Simulation summary

## Ruddlesden–Popper Ca$_{3}$Mn$_{2}$O$_{7}$ (Cmc2$_{1}$, orthorhombic)
r²SCAN+rVV10 results
remark: not the ground state
largest single-site spin moment (m$_{max}$): 2.572 μB

## CoSb2O6 (P-31m), (10-10) surface, 9.0 Å film
DFT-r2SCAN results
remark: not the ground state
largest single-site spin moment (m$_{max}$): 2.736 μB

## Co$_{3}$NiCu$_{2}$ (P-6m2, hexagonal), (11-20) facet, thickness t = 3.7 Å
DFT-HSE06 results
remark: doubtful: the run may have ended in a false, metastable or unconverged electronic or spin state
largest single-site spin moment (m$_{max}$): 2.278 μB

## ordered Rb$_{0.75}$K$_{0.25}$H (Pm-3m, cubic), neutral K vacancy (VK), periodic cell with 32 atoms
DFT (LDA) results
largest single-site spin moment (m$_{max}$): 0.021 μB

## MnPdTe4, (010) film, about 8 Å thick ({11-20} on the underlying hexagonal axes), with Ni for the outermost Mn
HSE12s results
largest single-site spin moment (m$_{max}$): 4.069 μB

## Rb$_{2}$MnHgCl$_{6}$ (R-3, rhombohedral), (11-20) facet, thickness t = 10.9 Å
DFT-r2SCAN results
remark: not the ground state
largest single-site spin moment (m$_{max}$): 4.457 μB

## Cs$_{3}$YF$_{6}$ (P-1, triclinic), neutral F vacancy (VF) (site 3 of 3), periodic cell with 30 atoms
DFT-PBEsol results
remark: doubtful: the result may have an error that comes from the set-up or the analysis
largest single-site spin moment (m$_{max}$): 0.043 μB

## MnSn$_{2}$O$_{2}$Cl$_{2}$ (C2/m, monoclinic), two-dimensional crystal, 2-layer-thick film
DFT (LDA) results
remark: not the ground state
largest single-site spin moment (m$_{max}$): 4.328 μB

## Sr$_{3}$Fe$_{2}$CoO$_{9}$ (P-3m1, trigonal)
DFT-r2SCAN results
largest single-site spin moment (m$_{max}$): 3.050 μB

## wolframite-type NiMoO4 (P2/c)
DFT-PBEsol results
remark: not the ground state
largest single-site spin moment (m$_{max}$): 1.476 μB
measured: NiMoO4 (C2/m): ordered moment 1.62 μB (for Ni, 1.5 K, neutron powder diffraction)

## Ni$_{2}$Mo$_{3}$O$_{8}$ (P6$_{3}$mc, hexagonal), Bi on the Ni site (BiNi) (6-fold site), substituted fraction x = 1/4
LDA+U results
remark: doubtful: the cells may differ in a second way, such as a distortion that only some of them made, so their differences needn't come from the stated change
largest single-site spin moment (m$_{max}$): 1.702 μB

## Pb$_{2}$RuBiO$_{6}$, film with its surfaces parallel to the (001) planes, ~8 Å thick, indexed on the ordered crystal's axes, outermost Pb replaced by Ba
DFT-r2SCAN results
largest single-site spin moment (m$_{max}$): 1.939 μB

## TiRuFeGe (F-43m), (110) surface, 4.2 Å film
DFT-PBEsol results
largest single-site spin moment (m$_{max}$): 1.262 μB

## manganese orthogermanate (Mn$_{2}$GeO$_{4}$), film with its surfaces parallel to the (010) planes, thickness t ≈ 14 Å
DFT-HSE06 results
remark: not the ground state
largest single-site spin moment (m$_{max}$): 4.354 μB

## Cd$_{2}$CuP$_{2}$O$_{8}$ (P-1, triclinic), (001) facet, thickness t = 13.0 Å
r²SCAN+D3(BJ)-ATM results
largest single-site spin moment (m$_{max}$): 0.698 μB

## nickel phosphorus triselenide (NiPSe$_{3}$) (C2/m, monoclinic)
DFT-r2SCAN results
remark: not the ground state
largest single-site spin moment (m$_{max}$): 1.363 μB